Calculated properties

When Mg2Zn3S4Te in R3m, #160 is calculated with DFT (r2SCAN), the volume is 23 Å³ per atom.

We ran PET-OMat-S (machine-learned potential) on MgCdHgS3 in Imm2, #44 and found that its volume is 25 Å³ per atom.

We ran EAM (force field) on Ti2Co7 in Fmmm, #69 and found that its volume is 13 Å³ per atom.

We ran DFT-PBEsol on Pb4SeS3 in Cmmm and found that its volume is 26 Å³ per atom.

When Sc4RuCu in P4/mmm, #123 is calculated with DFT (r2SCAN), the volume is 20 Å³ per atom.

When Au3Cu2Ge in P4/mmm, #123 is calculated with DFT-PBEsol, the volume is 15 Å³ per atom.

When Cd4Hg6Se4TeS5 in Pm, #6 is calculated with DFT (r2SCAN), the volume is 28 Å³ per atom.

When Ba2Pt4AsP in F222, #22 is calculated with DFT-PBEsol, the volume is 26 Å³ per atom.

We ran DFT (r2SCAN) on ordered Na0.5Li0.5O in Cmmm, #65 and found that its volume is 12 Å³ per atom.

We ran rVV10 on As2S2Se in P21/c (remark: doubtful: it relaxed to a cell whose proportions differ from the given one's by over 8%) and found that its volume is 25 Å³ per atom.

We ran DFT (r2SCAN) on CoPS in P21/c, #14 and found that its volume is 13 Å³ per atom.

When HgIn4Sb4Se in Cm is calculated with DFT-PBEsol, the volume is 34 Å³ per atom.

When SrCoO6At in P312, #149 is calculated with hybrid DFT (HSE06), the volume is 14 Å³ per atom.

When Co3Ga2Ge2 in C2/m, #12 is calculated with PET-OMat-S (machine-learned potential), the volume is 13 Å³ per atom.

When Ba2YO3F in P4/nmm is calculated with hybrid DFT (HSE06), the volume is 19 Å³ per atom.

We ran DFT (r2SCAN) on BiF3 in Pnma and found that its volume is 14 Å³ per atom. As measured, BiF3 (Fm-3m) has a volume of 12.09 Å³/atom (295 K, diffraction).